DFT results

When InGa2AlO6 [No. 146] (+0.5% axial strain in the [1-100] direction) is calculated with PBEsol, the calculated smallest direct gap is 2.816 eV.

We ran HSE06 on Y2Sc5GaN8 [No. 21] and found that its calculated smallest direct gap is 1.372 eV.

We ran HSE06@PBE on ordered Al1.5Ga0.5S3 [No. 146] (+1.5% axial strain in the [0001] direction) and found that its calculated smallest direct gap is 2.873 eV.

We ran GW (G0W0 from LDA) on 2H-MoTe2 [P63/mmc] (-1% biaxial strain in the (0001) plane) and found that its calculated smallest direct gap is 1.432 eV. In the lab, unstrained MoTe2 (P63/mmc) shows a smallest direct gap of 1.06 eV (spectroscopic ellipsometry).

We ran HSEsol on Ga3AlAs3Sb [No. 25] and found that its calculated smallest direct gap is 1.091 eV.

When In2GaAlN4 [No. 156] (+1.5% (11-20) biaxial strain, out-of-plane dimension fixed) is calculated with HSE06@PBE, the calculated smallest direct gap is 1.326 eV.

We ran rev-vdW-DF2 on a sheet of Sn2Ge2SeTe3 (+1.6% in-plane biaxial strain) and found that its calculated smallest direct gap is 0.418 eV.

We ran PBEsol on a sheet of Sb2O2ClBr (uniaxially strained in-plane by +1.2%, normal to a shortest lattice vector) and found that its calculated smallest direct gap is 1.819 eV.

When SnSiO4 [R-3m] is calculated with PBE (remark: doubtful), the calculated smallest direct gap is 2.594 eV.

We ran RPBE on BaMgC2O6 [No. 166] (+1.5% biaxial strain parallel to (10-10)) and found that its calculated smallest direct gap is 4.254 eV.

When HfZrGe2O8 [No. 82] (uniaxial ε_[110] = +1%, ε⊥ = 0) is calculated with HSE06@PBE, the calculated smallest direct gap is 5.918 eV.

When ordered Ga0.5Al1.5O3 [No. 148] (+1.5% axial strain in the [0001] direction) is calculated with PBEsol, the calculated smallest direct gap is 4.550 eV. Experimentally, Ga0.5Al1.5O3 (alloy, R-3c) has a band gap of 7.88 eV (film, XPS energy-loss onset).